First-principles data

formula, space group, case, method, volume [Å^3/atom], lab value
MgS₂, Pa3̄, "biaxial ε∥ = +2%, (001) plane", GGA-PBEsol, 19.1, -
ordered Zn₀.₂₅Hg₀.₇₅S, P4̄3m, -, SCAN+rVV10, 23.8, -
CdCa₄Ba, P4/mmm, "biaxial ε∥ = +1.5%, (001) plane", GGA-PBEsol, 39.0, -
SnHf₄PN₂, P6̄m2, -, r²SCAN, 15.6, -
PbCO₂Cl, C2/m, "biaxial ε∥ = -2%, (010) plane", r²SCAN, 16.1, -
zirconium diphosphide, P6/mmm, -, DFT-LDA, 15.7, ZrP2 (Pnma): volume 16.69 Å³/atom (diffraction)
Ca2Au3Si, R-3m, -, GGA-PBEsol, 19.6, -
LiS₂, P2₁/c, -, r²SCAN, 20.0, -
magnesium metastannate, Cmcm, -, GGA-PBEsol, 10.9, -
Cu₄KS₃, P4/mmm, -, PET-OMat-S (machine-learned potential), 17.6, -
HgCa₂O₃, R3̄m, -, SCAN+rVV10, 15.8, -
ordered Ge₀.₂₅Si₀.₇₅, P4̄m2, at a pressure of 2 GPa, GGA-PBEsol, 20.2, -
Mo₂VNb, F4̄3m, -, HSE, 15.3, -
Al₆CuAg, Fm3̄m, -, DFT-LDA, 15.2, -
AlScAg₂O₄, P6̄m2, periodic 2/2 multilayer, PET-OMat-S+D3(BJ) (machine-learned potential), 12.4, -
YLaSbSe, P2/m, -, GGA-PBEsol, 28.3, -
LuInGa2N4, I-4, -, GGA-PBEsol, 13.5, -
BiInRb₂Br₄Cl₂, P1, -, CAM-B3LYP, 40.7, -
ZnBaSiGe₂, I4mm, -, DFT-LDA, 20.6, -
Cd2OSe, Pnma, -, GGA-PBEsol, 19.9, -
ordered PtAl₀.₇₅Ga₀.₂₅, Im3̄m, -, PET-OMat-S (machine-learned potential), 14.9, -
α-copper indium diselenide, -, -, PBE0, 24.8, "volume 24.30 Å³/atom (293 K, diffraction)"
ordered Sr₀.₂₅Ca₀.₇₅Te₀.₂₅S₀.₇₅, Amm2, -, GGA-PBEsol, 25.6, -
ZrRuRhZn, Pmmm, -, r2SCAN+rVV10, 15.0, -